r2SCAN meta-GGA gives MgAl2P2 (space group P63/mmc) a V/N of 19.4 Å3/atom.

DFT-LDA predicts that cubic NpCo₂ (space group Fd3̄m) ((001) biaxial strain, ε = +0.75%) (remark: doubtful) has a V/N of 12.7 Å3/atom. In the lab, unstrained NpCo2 (Fd-3m) shows a volume of 14.56 Å³/atom (diffraction).